Ba4H4IBr3 (I4mm) by r2SCAN meta-GGA (remark: without LO-TO splitting) → highest-frequency Γ mode without LO–TO splitting 857 1/cm
tetragonal FeEuGe3 (I4mm, #107) by r2SCAN meta-GGA (remark: without LO-TO splitting) → highest-frequency Γ mode without LO–TO splitting 297 1/cm
tetragonal SnCoAu2S4 (I-42m, #121) by PET-OMat-S (machine-learned potential) (remark: without LO-TO splitting) → highest-frequency Γ mode without LO–TO splitting 289 1/cm
tetragonal AlNiCo2 (P4/mmm, #123), at 3 GPa by MACE-MPA-0 (machine-learned potential) (remark: without LO-TO splitting) → highest-frequency Γ mode without LO–TO splitting 323 1/cm
tetragonal GaAlIn2S4 (I-42m, #121) by r2SCAN meta-GGA (remark: without LO-TO splitting) → highest-frequency Γ mode without LO–TO splitting 479 1/cm
rhombohedral HfAl2MgO6 (R3, #146) by MACE-MPA-0 (machine-learned potential) (remark: without LO-TO splitting) → highest-frequency Γ mode without LO–TO splitting 691 1/cm
LaYAgZn (F-43m) by r2SCAN meta-GGA (remark: without LO-TO splitting) → highest-frequency Γ mode without LO–TO splitting 127 1/cm
cubic TaSc6SbO2 (Fm-3m, #225), on the lattice of Sc6TaNbO2 by HSE06 hybrid DFT (remark: without LO-TO splitting) → highest-frequency Γ mode without LO–TO splitting 416 1/cm
tetragonal Pt3MoMg2 (P4/mmm, #123) by MACE-MPA-0 (machine-learned potential) (remark: without LO-TO splitting) → highest-frequency Γ mode without LO–TO splitting 285 1/cm
TaPt8 (I4/mmm), +1.6% uniaxial strain along [100] by PET-OMat-S (machine-learned potential) (remark: without LO-TO splitting) → highest-frequency Γ mode without LO–TO splitting 170 1/cm
monoclinic ZrSeS4 (P2/m, #10) by rVV10 (remark: without LO-TO splitting) → highest-frequency Γ mode without LO–TO splitting 315 1/cm
monoclinic HPbSeCl (C2/m, #12), +3% biaxial strain in the (001) plane by rVV10 (remark: without LO-TO splitting) → highest-frequency Γ mode without LO–TO splitting 2256 1/cm
MgGaPd2 (Fm-3m) by BEEF-vdW (remark: without LO-TO splitting) → highest-frequency Γ mode without LO–TO splitting 262 1/cm
monoclinic InYK2O4 (P2/m, #10) by SevenNet-0 (machine-learned potential) (remark: without LO-TO splitting) → highest-frequency Γ mode without LO–TO splitting 479 1/cm
L12 AlNi3, +3.6% biaxial strain in the (110) plane, other dimensions held by SOGGA (remark: without LO-TO splitting) → highest-frequency Γ mode without LO–TO splitting 325 1/cm
NbAs (I41md), +1.8% shear strain between [100] and [001] by PET-MAD-S 1.6 (machine-learned potential) (remark: without LO-TO splitting) → highest-frequency Γ mode without LO–TO splitting 272 1/cm [observed: unstrained NbAs (non-centrosymmetric body-centred tetragonal (NbAs type), I41md): highest zone-centre phonon = 268.2 cm⁻¹ (single crystal, 300 K, polarized micro-Raman)]
trigonal Pb2SiC (P3m1, #156) by r2SCAN meta-GGA (remark: without LO-TO splitting) → highest-frequency Γ mode without LO–TO splitting 792 1/cm
trigonal Sn2Ca (P-3m1, #164), +4.5% uniaxial strain along [11-20], other dimensions held by PET-OMat-S (machine-learned potential) (remark: without LO-TO splitting) → highest-frequency Γ mode without LO–TO splitting 144 1/cm
tetragonal Pd4Ag4Ge (I4/mmm, #139) by DFT (PBEsol) (remark: without LO-TO splitting) → highest-frequency Γ mode without LO–TO splitting 197 1/cm
Fe3Cu (P63/mmc) by HSE06 hybrid DFT (remark: without LO-TO splitting) → highest-frequency Γ mode without LO–TO splitting 260 1/cm
orthorhombic ordered BaSe0.25Te0.75 (Cmmm, #65) by r2SCAN meta-GGA (remark: without LO-TO splitting) → highest-frequency Γ mode without LO–TO splitting 121 1/cm
trigonal RhLiCs2Cl6 (P-3m1, #164) by optB88-vdW (remark: without LO-TO splitting) → highest-frequency Γ mode without LO–TO splitting 350 1/cm
triclinic SiAsS (P-1, #2), +1.2% uniaxial strain along [100] by r²SCAN+D3(BJ) (remark: without LO-TO splitting) → highest-frequency Γ mode without LO–TO splitting 543 1/cm
hexagonal YHBrI (P63mc, #186), at 3 GPa by MACE-MPA-0+D3(BJ) (machine-learned potential) (remark: without LO-TO splitting) → highest-frequency Γ mode without LO–TO splitting 1038 1/cm
BaCuP (P-6m2) by PET-OMAD-S (machine-learned potential) (remark: without LO-TO splitting) → highest-frequency Γ mode without LO–TO splitting 239 1/cm
cubic AlSb, +0.75% shear strain between [110] and [001] by PET-OMAD-S (machine-learned potential) (remark: without LO-TO splitting) → highest-frequency Γ mode without LO–TO splitting 311 1/cm [observed: unstrained AlSb (F-43m): highest zone-centre phonon = 319 cm⁻¹ (infrared reststrahlen reflectivity)]
tetragonal BiNi6V (P4/mmm, #123), -3% biaxial strain in the (001) plane by DFT (PBEsol) (remark: without LO-TO splitting) → highest-frequency Γ mode without LO–TO splitting 296 1/cm
BeCdSe2 (Cm), -1.5% biaxial strain in the (010) plane by DFT (PBEsol) (remark: without LO-TO splitting) → highest-frequency Γ mode without LO–TO splitting 519 1/cm
tetragonal AuNi5 (P4/mmm, #123) by DFT (PBEsol) (remark: without LO-TO splitting) → highest-frequency Γ mode without LO–TO splitting 279 1/cm
tetragonal Ga2AgSbTe2 (I-4m2, #119), on the lattice of AgGa2AsTe2 by DFT (PBEsol) (remark: without LO-TO splitting) → highest-frequency Γ mode without LO–TO splitting 240 1/cm
monoclinic PtNiNb (C2/c, #15), +4.5% biaxial strain in the (001) plane by DFT (PBEsol) (remark: without LO-TO splitting) → highest-frequency Γ mode without LO–TO splitting 269 1/cm
tetragonal AlZnAu2La (I-4m2, #119) by PET-OMat-S (machine-learned potential) (remark: without LO-TO splitting) → highest-frequency Γ mode without LO–TO splitting 231 1/cm